Calculated properties

formula; functional; calculated bandgap [eV]; experiment
open-framework Si (Si24); HSE; 1.08; band gap = 1.29 eV (powder, optical absorption edge)